Calculated properties

NiAl₂ (001) [Immm, #71], 16.0 Å thick layer
functional: GGA-PBE
density of states within about 0.2 eV of the Fermi level: 0.479 states/eV per atom

zirconium mononitride (ZrN) [P6₃/mmc, #194], neutral Zr-site vacancy, N-rich limit, 36-atom supercell
functional: SevenNet-l3i5 (machine-learned potential)
defect formation energy: 0.30 eV

theta-tantalum mononitride [P-6m2, #187]
functional: r²SCAN
energy of formation: -1.33 eV/atom
observed: TaN (phase not stated): formation enthalpy -1.26 eV/atom (298 K)

Ba₂CaPbO [P4/mmm, #123]
functional: MACE-MPA-0 (machine-learned potential)
remark: doubtful: the cell and its end members may not have kept one structure
energy of mixing from Ba3PbO and Ca3PbO in the Pm-3m structure: 52.76 meV/atom

Ti₄CrFe₂Ni (11-20) [R3m, #160], 4.2 Å thick layer
functional: r2SCAN+rVV10
remark: doubtful
density of states within about 0.2 eV of the Fermi level: 1.288 states/eV per atom

B2 rubidium chloride (110), 16.5 Å thick layer
functional: PBE+D3(BJ)
computed smallest direct gap: 4.354 eV
observed: bulk RbCl (Fm-3m): band gap 8.3 eV

ordered Sc₀.₂In₀.₆Al₀.₂N [R3m, #160], neutral O in an interstitial position, supercell of 30 atoms
functional: HSE
computed widest gap near the Fermi level: 1.528 eV
computed gap between filled and empty levels: 1.528 eV

γ-cuprous bromide (110) [F-43m, #216], 6.1 Å thick layer
functional: PBEsol+D3(BJ)
electron affinity: 4.15 eV

rhombohedral perovskite AlLaO₃, neutral O-site vacancy, supercell of 40 atoms
functional: GGA-PBEsol
mean outward shift of the defect site's first shell of neighbours: 0.001 Å
largest shift of a host atom: 0.094 Å

Mg3La [Fm-3m]
functional: PET-OMAD-S (machine-learned potential)
volume: 26.0 Å³/atom
observed: volume 26.29 Å³/atom (diffraction)

HfZrTiN₃ (010) [Imm2, #44], 4.4 Å thick layer
functional: r²SCAN
density of states within about 0.2 eV of the Fermi level: 0.508 states/eV per atom

ordered Cd₀.₅Zn₀.₅Se₀.₅Te₀.₅ (11-20) [R3m, #160], 6.3 Å thick layer
functional: GGA-PBE
electron affinity: 3.66 eV